Calculated properties

rhombohedral FeLaO₃ (pressure: 2.5 GPa) was studied in LDA, where its magnetic moment equals 0.62 μB per atom. In experiments on FeLaO3 (orthorhombic perovskite, Pnma) at ambient pressure, the saturation moment per atom is 0.0088 μB (single crystal, in a saturating field, weak ferromagnetic moment of canted antiferromagnet, bulk).
BiAsSe₃ [R3m] (pressure: 2 GPa) was studied in r²SCAN+D3(BJ), where its change in volume equals -4.652 %.
Mg₂Cd₂SSe₃ [P3m1] was studied in r2SCAN, where its volume equals 26.7 Å³ per atom.
rhombohedral AlLaO₃ [R3̄c] (+0.8% axial strain in the [0001] direction) was studied in HISS, where its calculated band gap equals 6.06 eV. Experimentally, unstrained AlLaO3 (R-3c) has a band gap of 5.6 eV (single crystal, optical measurement).